Simulation summary

Calculations on Au3Cu3Ga2 in Pmmm with HSE06 (remark: doubtful: it relaxed to a cell whose proportions differ from the given one's by over 8%) yield a calculated E_g of 0.00 eV. Calculations on L12 Pt3V (under 3 GPa) with LDA yield a net magnetic moment μ of 0.32 μB/atom. In the lab, Pt3V (Cu3Au type, Pm-3m) at ambient pressure shows a saturation moment per atom of 0.0253 μB (atomically ordered). Calculations on C4H4Cl2HgN2O in P21/c, No. 14 with HSE06+D3 yield a unit-cell edge length a of 10.39 Å, a cell length b of 4.321 Å, a lattice parameter c of 17.18 Å, a density of 3.167 g/cm3, a nearest-neighbor distance averaged over all atoms of 1.384 Å and a conventional-cell β of 90.41 degrees. With r2SCAN, we obtain for Ir4Ta4CaBa3 in I4mm, No. 107 (+1.6% [100] uniaxial strain) a lattice parameter c of 15.47 Å, a density of 10.05 g/cm3, a nearest-neighbor distance averaged over all atoms of 2.883 Å, a shortest Ta nearest-neighbour distance of 2.567 Å, a largest Ta–ligand distance in the first coordination shell of 2.592 Å and a mean transverse normal strain of -0.775 %. Calculations on TlLiO in Pmmn, No. 59 with rVV10 yield a Hill shear modulus of 11.52 GPa, a Hill-averaged Young's modulus of 30.91 GPa and a Poisson's ratio (Voigt–Reuss–Hill average) of 0.342. With HSE12, we obtain for Cu2ZnZrSe4 in I-42m a calculated min. direct gap of 2.158 eV. With GW (G₀W₀@PBE), we obtain for rocksalt NaCl in Fm-3m, No. 225 (biaxially strained by +0.75% in the (110) plane) a calculated E_g of 7.98 eV. In the lab, unstrained NaCl (Fm-3m) shows a band gap of 9.0 eV. With HSE06, we obtain for Zr3C2 in P4/mbm, No. 127 a C33 of 343.1 GPa, a C44 of 125.4 GPa, a Poisson's ratio (Voigt–Reuss–Hill average) of 0.236, a speed of sound (longitudinal, polycrystalline) of 6.707 km s⁻¹, a transverse acoustic velocity v_T in polycrystalline form of 3.943 km s⁻¹ and a Debye temperature Θ_D from the average sound velocity of 547.2 K. With PBEsol, we obtain for AlCd2O4 in I4/mmm, No. 139 a mean atomic volume of 11.2 Å³/atom. Calculations on HgCd2S2Te in I-4m2, No. 119 with PBEsol yield an enthalpy of formation of -0.36 eV per atom. Calculations on CaGdPTe in R3m with PBEsol yield a density of 5.532 g/cm3, a nearest-neighbor distance averaged over all atoms of 2.912 Å, a unit-cell edge length a of 4.186 Å, a lattice parameter c of 21.12 Å and a ⟨d_NN⟩ (Gd site, 6-fold coordination) of 2.962 Å. With PET-OMat-S (machine-learned potential), we obtain for PbPd7Sb2 in Fmmm, No. 69 a mean atomic volume of 18.8 Å³/atom. Calculations on Ru7V6 in R-3m, No. 166 with LAK yield a DOS near E_F (about ±0.4 eV) of 1.026 states/eV per atom. With rev-vdW-DF2, we obtain for N in C2/m, No. 12 (under 2 GPa) (remark: doubtful) a hole conductivity effective mass (directional harmonic mean) of 3.895 m_0. Calculations on Sn4CdTe5 in I4 with PBEsol yield a mean atomic volume of 30.0 Å³/atom. With PBEsol, we obtain for AlGa2NiPd2Ti3 in Amm2, No. 38 a mean atomic volume of 14.6 Å³/atom. Calculations on MoV2O8 in C2/m, No. 12 (under 8 GPa) with SOGGA yield a DOS near E_F (about ±0.4 eV) of 0.152 states/eV per atom. Calculations on HgCd3S4 in R3m, No. 160 (biaxially strained by +1% in the (11-20) plane) with SevenNet-0 (machine-learned potential) yield a strain-induced change in total energy of 1.017 meV/atom and a half-trace of the in-plane stress tensor (compression negative) of 0.642 GPa. With rev-vdW-DF2, we obtain for PdSiSe3 in C2/m (-2% uniaxial strain along [100]) a strain-induced change in total energy of 0.819 meV/atom and a uniaxial stress (+ tensile, − compressive) of -0.514 GPa. Calculations on In2Ru8NbSc5 in P2/m, No. 10 with N12 yield an enthalpy of formation of -0.42 eV per atom. With r2SCAN, we obtain for Mo2TiHfN2 in Pm, No. 6 (sheared by +4.5% between the [001] and [010] axes) a nearest-neighbor distance averaged over all atoms of 2.089 Å, a shortest N nearest-neighbour distance of 2.071 Å and a largest N–ligand distance in the first coordination shell of 2.212 Å. Calculations on InMnHf2 in P4/mmm, No. 123 with PET-OMat-S (machine-learned potential) yield a lowest zone-centre optic mode frequency (negative when imaginary) of 68.00 cm^-1. Calculations on AuTl in Pnma with LDA (remark: doubtful: it includes the strain energy of another functional's geometry) yield an enthalpy of formation of 0.03 eV per atom. With r2SCAN, we obtain for SnCdAg2Te4 in I-42m, No. 121 (+2% [001] uniaxial strain, lateral dimensions fixed) a nearest-neighbor distance averaged over all atoms of 2.812 Å, a shortest Ag nearest-neighbour distance of 2.800 Å and a largest Ag–ligand distance in the first coordination shell of 2.800 Å.